First-principles data

indium(III) oxide in C2/c, (001) surface plane, thickness t = 10.6 Å / HSE06@PBE / calculated direct band gap: 2.817 eV [experiment: bulk In2O3 (cubic bixbyite, Ia-3): band gap 2.7 eV (single crystal, photoemission)]